Compound & Symmetry & System & Functional & Remark & Top optical phonon [cm⁻¹] & measured \\
\hline
In2Al3N5 & R3m & under biaxial strain of +2% in the (0001) plane & GGA-PBEsol & without LO-TO splitting & 802 & - \\
MoPd & Pmma & - & GGA-PBEsol & without LO-TO splitting & 220 & - \\
BaPt3Ga4 & P4/mmm & - & HSE & without LO-TO splitting & 196 & - \\
3R-MoS2 & R3m & +2.4% shear strain between [1-100] and [0001] & HSE06+D3 & without LO-TO splitting & 495 & unstrained MoS2 (P63/mmc): highest zone-centre phonon = 470 cm⁻¹ (300 K, infrared reflectivity) \\
SiTe2 & Ibam & under biaxial strain of +1.5% in the (001) plane & rVV10 & without LO-TO splitting & 381 & - \\
La2S2Se & Immm & - & GGA-PBEsol & without LO-TO splitting & 262 & - \\
BaCu4As2 & Cmmm & at p = 20 GPa & PET-OMAD-S (machine-learned potential) & without LO-TO splitting & 322 & - \\
Ti3Nb3Ir2 & R32 & - & GGA-PBEsol & without LO-TO splitting & 332 & - \\
RhPdZnAl & P4mm & +3% uniaxial strain along [110] & GGA-PBEsol & without LO-TO splitting & 325 & - \\
Co2TaAl3 & Cmmm & - & GGA-PBEsol & without LO-TO splitting & 400 & - \\
Al3P2As & I-4m2 & - & LDA & without LO-TO splitting & 446 & - \\
Cu3Au-type PtNi3 & - & under biaxial strain of +2% in the (110) plane, other dimensions fixed & GGA-PBEsol & without LO-TO splitting & 247 & - \\